SOGGA run on Sn3SeTe2 in P-3m1, no. 164 finished: volume = 28.8 Å3/atom
r2SCAN run on Nb2Mo2CN3 in P3m1, no. 156, pressurized to 4.5 GPa finished: volume = 10.5 Å3/atom
PET-MAD-S 1.6 (machine-learned potential) run on LaYSn2Sb2O12 in P31m, no. 157, (0001) biaxial strain, ε = +0.75% finished: volume = 14.0 Å3/atom
HSE06 run on Sc4IrAu2Zn in R-3m, no. 166 finished: volume = 18.6 Å3/atom
SevenNet-l3i5 (machine-learned potential) run on Ga2TiO5 in Cmcm finished: volume = 11.5 Å3/atom
HISS run on Hf4Zr2InBi2 in Amm2, no. 38 finished: volume = 23.0 Å3/atom
vdW-DF-C09 run on CdGeP2 chalcopyrite finished: volume = 22.7 Å3/atom [experiment: volume = 22.15 Å³/atom (diffraction)]
HSE06 run on Al5As4Sb in I-4 finished: volume = 24.0 Å3/atom
HSE12s+SOC run on PtNi5Si6 in Pmm2, no. 25 finished: volume = 11.8 Å3/atom
PBEsol run on SrCa3MgIn3 in R3m, R3m order with 50% unlike pairs finished: volume = 28.9 Å3/atom
PBEsol run on Cu2InGaTe4 in Pmm2, no. 25 finished: volume = 28.1 Å3/atom
MS-B86bl run on L12 Ni3Sn in Pm-3m, +1.2% uniaxial strain along [001] finished: volume = 12.6 Å3/atom [experiment: unstrained Ni3Sn (Pm-3m): volume = 13.03 Å³/atom (diffraction)]
HISS run on FeCu7 in Fm-3m, no. 225 (remark: not the ground state) finished: volume = 12.2 Å3/atom
r2SCAN run on RbUO3Cl in P21/m, no. 11 finished: volume = 21.2 Å3/atom [experiment: volume = 20.88 Å³/atom (296 K, diffraction)]
HSE06 run on Cs2LiNF6 in Fm-3m, no. 225, pressurized to 9 GPa finished: volume = 13.1 Å3/atom
rVV10 run on Sb2PTe3 in Cm, no. 8, +0.5% axial strain in the [001] direction (remark: doubtful: the cells may differ in a second way, such as a distortion that only some of them made, so their differences needn't come from the stated change) finished: volume = 31.6 Å3/atom
HSE06 run on CsKInBi in R3m, no. 160, pressurized to 1 GPa finished: volume = 41.7 Å3/atom
HSE12s run on EuMg5 in Cmmm (remark: not the ground state) finished: volume = 26.6 Å3/atom [experiment: EuMg5 (P63/mmc): volume = 28.07 Å³/atom (diffraction)]
r2SCAN run on CaAs in P-62m, no. 189, +1% axial strain in the [0001] direction finished: volume = 26.7 Å3/atom [experiment: unstrained CaAs (P-62m): volume = 26.39 Å³/atom (diffraction)]
HSE06+D3(BJ) run on C10H8ClP3 in P-1, no. 2 finished: volume = 12.8 Å3/atom
rev-vdW-DF2 run on S in P3221 (remark: doubtful: it relaxed to a cell whose proportions differ from the given one's by over 8%) finished: volume = 23.7 Å3/atom [experiment: S (Fddd): volume = 25.32 Å³/atom (diffraction)]
vdW-DF3-opt1 run on TiNb3Ga4 in Pmm2, no. 25 finished: volume = 16.1 Å3/atom
MACE-MPA-0 (machine-learned potential) run on Ag3BiO4 in Aem2, no. 39 (remark: doubtful) finished: volume = 15.3 Å3/atom
r2SCAN run on Rb2NiBr5 in I4mm, no. 107 finished: volume = 34.3 Å3/atom